Task: estimate the DFT (PBEsol) result for Sn3Si2Ge (Imm2, #44) ((001) biaxial strain, ε∥ = -1.5%, ε⊥ = 0) (remark: without LO-TO splitting).
Answer: top optical phonon 395 cm⁻¹

Task: estimate the HSE06 hybrid DFT result for the lanthanum copper iridium phosphide LaCuIrP2 (I-4m2, #119).
Answer: density of states within about 0.2 eV of the Fermi level 0.267 states/eV per atom, shear modulus (Hill average) 72.92 GPa, Young's modulus (Hill average) 185.6 GPa, elastic constant C11 231.6 GPa, elastic constant C12 81.33 GPa and elastic constant C13 99.50 GPa

Q: What does TPSS give for the gold iridium selenide AuIrSe2 (R-3m, #166) (remark: doubtful: it includes the strain energy of another functional's geometry)?
A: The energy of formation is -0.09 eV per atom.

Task: estimate the RPA@r²SCAN result for Ti2Pt2GeC (R3m, #160).
Answer: energy of formation -0.12 eV per atom

Q: What does r²SCAN-L give for YCO3F (P-62m, #189)?
A: The mean electron mass is 1.90 electron masses.

Q: What does HSE06 hybrid DFT give for intermetallic CaPd2Pt2Ag (Imm2, #44)?
A: The energy of formation is -0.53 eV per atom.

Q: What does vdW-DF-cx give for the magnesium mercury tin phosphide MgHgSn2P4 (I-4, #82)?
A: The mean electron mass is 0.05 electron masses.

Task: estimate the r2SCAN meta-GGA result for ordered Sc0.75In0.25N (P4/mmm, #123) (ε_[001] = +0.5%, uniaxial).
Answer: volume 11.8 Å³ per atom

Q: What does TM give for wurtzite-derived Mg2PN3 ((100)-plane biaxial strain: -2%)?
A: The volume is 10.5 Å³ per atom.
As measured, unstrained Mg2PN3 (Cmc21) has a volume of 10.87 Å³/atom (diffraction).

Q: What does HSE06 hybrid DFT give for Ga4AlP2As3 (R3m, #160) ((0001)-plane biaxial strain: -1.5%)?
A: The calculated smallest direct gap is 2.009 eV, the energy relative to the unstrained cell is 5.847 meV/atom and the mean in-plane stress, positive in tension is -2.919 GPa.

Task: estimate the DFT (PBEsol) result for NaRbSeO4 (I-4, #82).
Answer: mean electron mass 0.63 electron masses

Task: estimate the HSE06 hybrid DFT result for Cd2ZnSeTe2 (I-4m2, #119) (strained +2.4% in shear between [001] and [100]) (remark: without LO-TO splitting).
Answer: top optical phonon 186 cm⁻¹

Q: What does HSE06 hybrid DFT give for intermetallic Rh3PdGa2 (P-3m1, #164) (remark: without LO-TO splitting)?
A: The top optical phonon is 257 cm⁻¹.

Task: estimate the DFT (PBEsol) result for the francium zinc arsenide Fr4ZnAs2 (R-3m, #166).
Answer: bulk modulus 13 GPa

Task: estimate the rigid-ion Morse (force field) result for the barium tin oxide Ba3Sn2O7 (Cmmm, #65) ((001)-plane biaxial strain: +1%).
Answer: energy relative to the unstrained cell 1.932 meV/atom and mean in-plane stress, positive in tension 2.011 GPa

Q: What does rVV10 give for PbGe5P6 (Cm) (remark: without LO-TO splitting)?
A: The top optical phonon is 346 cm⁻¹.

Q: What does rigid-ion Morse (force field) give for gadolinium disilicate (C2/m, #12) ((100)-plane biaxial strain: -0.75%)?
A: The energy relative to the unstrained cell is 0.928 meV/atom and the mean in-plane stress, positive in tension is -1.479 GPa.

Task: estimate the HSE12s result for Y2ScRh3Ni3In3 (Imm2, #44).
Answer: calculated band gap 0.00 eV

Q: What does HSE06 hybrid DFT give for the gallium scandium indium nitride GaScIn2N4 (Cm, #8)?
A: The calculated smallest direct gap is 2.603 eV.

Task: estimate the HISS result for RbBrF (I4/mmm, #139).
Answer: calculated band gap 4.37 eV

Task: estimate the DFT-LDA result for Y4Se3O4 (Amm2, #38).
Answer: volume 17.1 Å³ per atom

Task: estimate the DFT (PBEsol) result for Hf3GeC (Cmcm, #63).
Answer: bulk modulus 168 GPa

Task: estimate the r2SCAN meta-GGA result for intermetallic Ti2PdAgAl2 (P-6m2, #187).
Answer: resistivity from phonons at 300 K (in the basal plane) 106.7 μΩ cm, resistivity from phonons at 300 K (along c) 19.89 μΩ cm, electron-phonon coupling constant λ 0.600 and electrons' mean free path at 300 K 2.546 nm

Task: estimate the rSCAN result for intermetallic Sr2AuBi (Fm-3m, #225) (same cell size and shape as Sr2AuSb).
Answer: calculated smallest direct gap 0.744 eV